Calculated properties

| Compound | Symmetry | System | Theory | Remark | Result | experiment |
|---|---|---|---|---|---|---|
| LiSr2CuO4 | P4/mmm | - | vdW-DF2 | - | elastic constant C44 41.09 GPa; Poisson's ratio (Hill average) 0.285; longitudinal speed of sound in a polycrystal 5.693 km/s; transverse speed of sound in a polycrystal 3.120 km/s; elastic Debye temperature 428.2 K | - |
| Co2ZrSi2 | I4/mmm | - | PBEsol | - | volume 13.2 Å³ per atom | - |
| C4H10N2O4 | P212121 | -1% biaxial strain in the (001) plane | HSE06+D3 | - | volume 7.7 Å³ per atom | unstrained C4H10N2O4 (P212121): volume = 8.11 Å³/atom (diffraction) |
| Sn4Ge2S3Te3 | P2/m, #10 | - | WC | doubtful: it includes the strain energy of another functional's geometry | energy of formation -0.21 eV per atom | - |
| Ga3ZnNi4La2 | P-4m2, #115 | +1.2% axial strain in the [110] direction | r2SCAN | doubtful | energy relative to the unstrained cell -0.130 meV/atom | - |
| HgCd2Mg2Te5 | Cm, #8 | (001) biaxial strain, ε = +2% | LDA | - | hole mass (harmonic mean over directions) 0.210 m_e | - |
| C8H8OS2 | P-1, #2 | (001) biaxial strain, ε = +1.5% | r²SCAN+D3(BJ) | - | volume 10.5 Å³ per atom | unstrained C8H8OS2 (P-1): volume = 10.56 Å³/atom (123 K, diffraction) |
| Ag2Au5Fe | I4/mmm, #139 | - | HSE06 | doubtful: it includes the strain energy of another functional's geometry | energy of formation -0.04 eV per atom | - |